Computed values

## Co3O4 (Fd-3m)
HSE06 results
spin moment of Co: 2.48 μB
measured: ordered moment = 3.02 μB (normal spinel, for Co)

## perovskite rubidium cobalt fluoride
r²SCAN0 results
spin moment of Co: 2.68 μB
measured: RbCoF3 (phase not stated): ordered moment = 3 μB (for Co, 4.2 K)